Computed values

Task: estimate the PBEsol result for Bi2RuFeO6 in R3 (+1% biaxial strain in the (0001) plane).
Answer: calculated band-gap energy 0.00 eV

Q: What does LDA give for monoclinic AuScCl₄ in C2/m (same cell size and shape as AuInCl₄)?
A: The calculated Eg (direct) is 1.071 eV.

Task: estimate the PBE result for trigonal Ti₂CN in P3m1.
Answer: density of states within about 0.4 eV of the Fermi energy 0.312 states/eV per atom

In the lab, Sb (Pm-3m) at ambient pressure shows a volume of 31.55 Å³/atom (diffraction).
Q: What does PBEsol give for simple cubic Sb (under an applied pressure of 6 GPa)?
A: The volume is 26.5 A^3/atom.

Q: What does PBEsol give for monoclinic PdNiSi₂ in P2₁ (-2.25% strain along [001], no Poisson relaxation) (remark: doubtful)?
A: The min. Si–1NN distance is 2.387 Å.

Task: estimate the r2SCAN result for trigonal K₂BaMgP₂O₈ in P3̄m1 (ε_biax = -1% in the (0001) plane).
Answer: volume 12.9 A^3/atom

Task: estimate the PET-MAD-S 1.6 (machine-learned potential) result for monoclinic SnTi₂O₆ in C2 (ε_biax = +1% in the (001) plane).
Answer: volume 19.0 A^3/atom

Q: What does PET-OMAD-S (machine-learned potential) give for rhombohedral InGa₃P₄ in R3m (ε_biax = +1.5% in the (0001) plane)?
A: The ΔE vs. the undeformed cell is 4.557 meV/atom and the mean biaxial stress (tension positive) is 2.237 GPa.

Measurements on BaSnGe3O9 (P-6c2) at ambient pressure find a volume of 15.04 Å³/atom (diffraction).
Q: What does rigid-ion Morse (force field) give for hexagonal BaSnGe₃O₉ in P6̄c2 (under an applied pressure of 4 GPa)?
A: The volume is 15.4 A^3/atom.

Experiment gives unstrained CdTe (F-43m) a highest zone-centre phonon of 141 cm⁻¹ (Raman scattering).
Task: estimate the PET-OMAD-S (machine-learned potential) result for zinc-blende CdTe (-1% uniaxial deformation along [001]) (remark: without LO-TO splitting).
Answer: top zone-centre optical mode 144 cm-1

Task: estimate the PBE+D3(BJ) result for trigonal AuSbPBr in P3m1 (under an applied pressure of 1 GPa) (remark: doubtful).
Answer: min. Au–1NN distance 2.208 Å

Task: estimate the r2SCAN result for Mg2Cd2SSeTe2 in Pmm2.
Answer: ρ_calc 4.450 g/cm3, mean nearest-neighbour distance 2.612 Å, cell parameter a 4.396 Å, length of lattice vector b 8.840 Å, lattice constant c 6.142 Å and mean bond length between the Mg site and its 4 nearest neighbours 2.657 Å

Q: What does GW (G₀W₀@PBEsol) give for hexagonal NaNbSe₂ in P6₃/mmc (+2.4% biaxial (0001) strain at constant perpendicular cell length)?
A: The calculated band-gap energy is 0.75 eV.

Task: estimate the PBE+D3(BJ) result for trigonal HfZrSe₄ in P3̄m1 (ε_biax = +1.5% in the (0001) plane).
Answer: lowest zone-center optical phonon frequency (negative if imaginary) 26.15 cm-1

Task: estimate the LDA result for tetragonal Mg₃Cu₂O₄Cl₂ in I4/mmm (remark: doubtful: it relaxed to a cell whose proportions differ from the given one's by over 8%).
Answer: volume 11.9 A^3/atom

Task: estimate the PBE result for TiAl3O6 in R3.
Answer: density of states within about 0.2 eV of the Fermi energy 0.445 states/eV per atom, electron spin polarization in an energy window around EF 100 % and largest local magnetic moment (spin contribution) 0.870 μB